Simulation summary

Within r²SCAN, ZrTi2GeO8 in #6 is found to have a computed energy gap of 3.40 eV. Within r²SCAN, the (10-10) HfTiC2 surface in #166 (5.5 Å slab) is found to have a computed energy gap of 0.00 eV. orthorhombic CsPbBr3 in Pnma was studied in HSE06@PBE, where its computed energy gap equals 3.62 eV. Within PBE, the (010) ReCoP surface in #62 (3.8 Å slab) is found to have a computed energy gap of 0.00 eV. Nb2Cd3Sb4 in #215 was studied in r²SCAN, where its computed energy gap equals 0.00 eV. Within rVV10, a two-dimensional crystal of WMoO6 in #26 (2 monolayers) is found to have a computed energy gap of 0.78 eV. Experiment gives Pt0.5Ni0.5 (alloy, disordered fcc, Fm-3m) a band gap of 0 eV (a metal, no gap). L10 NiPt in #123 was studied in LAK, where its computed energy gap equals 0.00 eV. Experimentally, MoTe2 (2H, P63/mmc) has a band gap of 0.88 eV (300 K, infrared measurement at ambient conditions). 3R-molybdenum ditelluride was studied in r2SCAN+rVV10, where its computed energy gap equals 0.92 eV. the (100) CsRbO2 surface in #44 (8.4 Å slab) was studied in HSE06@PBE, where its computed energy gap equals 2.40 eV. the (001) Li2MnCoAs2 surface in #115 (12.4 Å slab) was studied in LDA (remark: doubtful), where its computed energy gap equals 0.00 eV. A thin film exposing the (11-20) face of CdHgS2 (thickness ≈ 8 Å, indexed as {110} in the underlying cubic cell, Te substituted for the outermost S) was studied in HSE06@PBE, where its computed energy gap equals 1.38 eV. Within PBE0, Zn5HgS6 in #6 is found to have a computed energy gap of 3.21 eV. Within WC, CdScInSe4 in P222 is found to have a computed energy gap of 0.97 eV. When bulk CuAu3 (ordered L1_2, Pm-3m) is measured, the band gap is 0 eV (metallic, no gap). The (111) surface of CuAu3 in Pm-3m (6.9 Å film) was studied in PBEsol, where its computed energy gap equals 0.00 eV. In experiments on HfO2 (P21/c), the band gap is 5.8 eV (monoclinic). Within HSE06@PBE, monoclinic hafnium oxide in #14 is found to have a computed energy gap of 5.83 eV. Within WC, a two-dimensional crystal of silicon arsenide is found to have a computed energy gap of 1.59 eV. Experiment gives bulk SnS (herzenbergite, Pnma) a band gap of 1.1 eV (indirect). Within r²SCAN, the (010) surface of SnS in Pnma (8.0 Å film) is found to have a computed energy gap of 1.33 eV. the (10-10) AlInO3 surface in #194 (11.4 Å slab) was studied in HSE06@PBE, where its computed energy gap equals 2.96 eV. Within HSE06, a two-dimensional crystal of Sn2S3Se is found to have a computed energy gap of 1.67 eV. the (11-20) NiCuAl3 surface in #164 (4.1 Å slab) was studied in r²SCAN, where its computed energy gap equals 0.00 eV. the (010) SnGe2N4 surface in #11 (6.4 Å slab) was studied in SCAN, where its computed energy gap equals 0.86 eV. NbWSe4 in Pm was studied in PBE+D3(BJ), where its computed energy gap equals 0.00 eV. Within WC, RbHgF3 in #221 is found to have a computed energy gap of 0.60 eV. Within HSE06@PBE, the (110) surface of rock-salt BaTe in Fm-3m (7.5 Å film) is found to have a computed energy gap of 1.64 eV. When bulk LiCl (Fm-3m) is measured, the optical gap is 8.6 eV (lowest absorption peak). the (001) B1 lithium chloride surface (5.1 Å slab) was studied in PBEsol, where its computed energy gap equals 5.82 eV. MgZnBr3Cl in P-1 was studied in LDA, where its computed energy gap equals 3.61 eV. Experimentally, bulk ZnSe (zincblende, F-43m) has a band gap of 2.82 eV (0 K). the (110) zinc selenide surface (17.9 Å slab) was studied in HSEsol, where its computed energy gap equals 2.63 eV. Within HSE06@PBE, Zr3GeSi2N8 in #6 is found to have a computed energy gap of 2.94 eV. Experiment gives WS2 (monolayer 1H, P63/mmc) an optical gap of 2.1 eV (monolayer, 78 K, photoluminescence). Within rev-vdW-DF2, a sheet of WS2 in P63/mmc (2 layers) is found to have a computed energy gap of 1.34 eV. Within PBEsol, Ga2Al3P4As in Cm is found to have a computed energy gap of 1.41 eV. Within PBE0@PBE, a sheet of SnGeS2 in Pmc21 (1 layer) is found to have a computed energy gap of 2.69 eV. Measurements on NbN (δ, cubic, Fm-3m) find a band gap of 0 eV (a metal, no gap). NbN in I41md was studied in r²SCAN, where its computed energy gap equals 0.50 eV.